crystal & space group & case & method & remark & result & experiment \\
\hline
Mg3CdO4 & Cmmm & - & vdW-DF3-opt1 & - & computed band gap 2.38 eV & - \\
HfNPtZr & No. 187 & - & DFT (LDA) & - & N(E) within ~0.2 eV of EF 0.742 states/eV per atom & - \\
Ge2HfNbTa2 & No. 63 & - & optB88-vdW & - & computed band gap 0.00 eV & - \\
CaClCsS & No. 160 & - & optPBE-vdW & without LO-TO splitting & highest optical phonon frequency at Γ 252 cm-1 & - \\
rock salt CZr & - & -1.5% biaxial strain parallel to (110) & DFT (LDA) & - & N(E) within ~0.2 eV of EF 0.148 states/eV per atom; total energy per atom referenced to zero strain 9.674 meV atom⁻¹; mean in-plane stress σ∥ (positive = tensile) -8.486 GPa & - \\
Ba3CdO8Sn2 & No. 6 & - & DFT-PBEsol & - & static εr 15.5 & - \\
AuBa2Si & No. 160 & - & DFT-r2SCAN & - & atomic volume 39.5 Å^3/atom & - \\
F4LuS4Sc3 & No. 107 & - & DFT-r2SCAN & - & ΔEf -3.08 eV/atom & - \\
Bi2GeMg & No. 122 & - & MACE-MPA-0 (machine-learned potential) & without LO-TO splitting & highest optical phonon frequency at Γ 221 cm-1 & - \\
Ga2AlPAs2 & I-4m2 & at 2 GPa & DFT-HSE06 & - & computed band gap 2.11 eV & - \\
Ba3Cu2O5S2Sc2 & No. 139 & - & DFT-PBEsol & - & harmonic mean of the directional hole effective masses 1.091 m₀; arithmetic mean of the Voigt and Reuss shear moduli 49.51 GPa; modulus of elasticity (Hill average) 126.7 GPa; c11 176.7 GPa; c12 92.67 GPa & - \\
Al3AuRh2Zr3 & No. 189 & - & PET-MAD-S 1.6 (machine-learned potential) & - & compression modulus 144 GPa & - \\
Ga3In2P4Sb & No. 160 & +0.8% biaxial strain parallel to (0001) & DFT-HSE06 & - & computed direct band gap 0.345 eV; total energy per atom referenced to zero strain 1.473 meV atom⁻¹; mean in-plane stress σ∥ (positive = tensile) 1.211 GPa & - \\
AsGa6P2Sb3 & No. 156 & +3.6% [0001] uniaxial strain & DFT-r2SCAN & - & avg. transverse strain εT -0.579 % & - \\
Hf2ZnAl3 & R-3m & - & PET-MAD-S 1.6 (machine-learned potential) & - & minimum optical phonon frequency ω_min at the Γ point (imaginary modes negative) 123.0 cm-1 & - \\
Be2Hg2S3Se & No. 6 & - & DFT-r2SCAN & - & static εr 13.6 & - \\
AlInN4Sc2 & No. 6 & +1.5% biaxial strain parallel to (010) & r²SCAN+rVV10 & - & computed band gap 2.22 eV & - \\
KO3Ta & No. 221 & input structure in space group P4mm & GLLB-SC & - & computed direct band gap 4.974 eV & smallest direct gap 4.15 eV (295 K, spectroscopic ellipsometry) \\
Pd3Si2 & No. 166 & - & DFT-r2SCAN & - & minimum optical phonon frequency ω_min at the Γ point (imaginary modes negative) 59.67 cm-1 & - \\
PbSn5Se6 & C2/m & - & rev-vdW-DF2 & - & atomic volume 27.5 Å^3/atom & - \\
AlCuTi2 & No. 38 & - & BLYP & - & N(E) within ~0.2 eV of EF 1.238 states/eV per atom; mean carrier speed at the Fermi energy 1.891 10⁵ m/s & - \\
AlNbPd2 & No. 123 & - & PET-OMAD-S (machine-learned potential) & - & atomic volume 14.9 Å^3/atom & - \\
RuTi3 & No. 63 & - & DFT-PBEsol & - & ΔEf -0.37 eV/atom & - \\
MgTe2Zn & No. 115 & periodic 3/3 multilayer & DFT-r2SCAN & - & density ρ 4.605 g cm⁻³; mean NN distance 2.715 angstrom; a-axis lattice constant 4.431 angstrom; lattice parameter c 19.00 angstrom; Zn–neighbour distance averaged over the 4 closest atoms 2.668 angstrom; Mg–neighbour distance averaged over the 4 closest atoms 2.780 angstrom & - \\